When a neutral N vacancy (site 5 of 8) in SnGe3Si2N8 [Pm] (28-atom cell, from the pure elements) is calculated with DFT-PBE (remark: doubtful: it includes the strain energy of another functional's geometry), the ΔEf is 5.1 eV.
We ran PW91 on yavapaiite-type BaMoP2O8 and found that its mean density of states in a window of roughly ±0.4 eV centred on EF is 0.234 states/eV per atom, its degree of spin polarisation around EF is 99.87 % and its largest single-site spin moment (m_max) is 1.638 μ_B. When BaMoP2O8 (C2/m) is measured, the ordered moment is 1.42 μB (for Mo, with a calculated covalent form factor, at 1.5 K, by neutron diffraction, on a powder).
We ran HSE06@PBE on the rock salt lithium iodide (001) surface (14.8 Å thick) and found that its valence band maximum below the vacuum level is 6.6 eV. In experiments on LiI (Fm-3m), the ionisation energy is 7.3 eV (photoemission threshold).
We ran DFT-PBEsol on the Nb3Te4 (0001) surface [P6_3/m] (7.2 Å thick) and found that its work function Φ is 4.4 eV.